First-principles data

Q: What does GGA-PBEsol give for HfSi₃C₄ (#215) (Imm2 configuration, 50% heteroatomic pairs)?
A: The imaginary refractive index (193 nm) is 2.468, the long-wavelength index of refraction (isotropic average) is 3.182 and the optical birefringence (extraordinary minus ordinary) is 0.000.

Q: What does r²SCAN give for CaYCo₂Si (#44) (in the CaYCo₂Ga lattice)?
A: The bulk modulus B is 74 GPa.

Q: What does MN15-L give for HCoOCl (#186) (↑↓↑↓ spin order)?
A: The max. atomic spin moment ms is 2.764 Bohr magnetons.

Task: estimate the HSE06 result for boron antimonide (#136) (+2.4% shear deformation between [110] and [001]).
Answer: calculated direct gap Eg,dir 1.315 eV, mh* (harmonic average over directions) 0.276 mₑ, elastic strain energy 2.679 meV atom⁻¹ and shear component of the stress tensor 1.896 GPa

Q: What does r²SCAN+D3(BJ) give for Nb₂Re₂S₅Te₃ (#156)?
A: The formation enthalpy is -0.62 eV atom⁻¹.

Q: What does GGA-PBEsol give for AgCuSeO₄ (#82)?
A: The optical reflectivity at a wavelength of 589 nm is 12.35 %, the RI at 589 nm is 1.966, the imaginary refractive index (589 nm) is 0.419, the RI at 193 nm is 1.694 and the imaginary refractive index (193 nm) is 0.936.

Q: What does GGA-PBEsol give for kesterite copper zinc tin selenide (uniaxial strain ∥ [100]: -2%)?
A: The V/N is 22.6 A^3/atom.
Measurements on unstrained Cu2ZnSnSe4 (I-42m) find a volume of 22.93 Å³/atom (diffraction).

Task: estimate the rev-vdW-DF2 result for Sb2In2Se3Te3 (R3m).
Answer: V/N 29.0 A^3/atom

Q: What does PBEsol+DMFT give for SrCr₂NiF₈ (#65)?
A: The max. long-lived d moment (PM state) is 3.919 Bohr magnetons and the largest instantaneous d-shell magnetic moment is 3.948 Bohr magnetons.

Q: What does r²SCAN give for Sr₂Mn₃Sb₂O₂ (#139) (in the ferromagnetic phase)?
A: The density of states within about 0.4 eV of the Fermi energy is 0.359 states/eV per atom, the near-EF spin polarization is -29.65 % and the max. atomic spin moment ms is 4.318 Bohr magnetons.
Measurements on Sr2Mn3Sb2O2 (I4/mmm) find an ordered moment of 3.4 μB (for Mn, 4 K, neutron powder diffraction).

Task: estimate the vdW-DF-cx result for a 2D sheet of ordered SnS₀.₅Se₁.₅.
Answer: calculated direct gap Eg,dir 0.971 eV

Q: What does PET-OMat-S (machine-learned potential) give for PbTeWO6 (P3)?
A: The bulk modulus B is 43 GPa.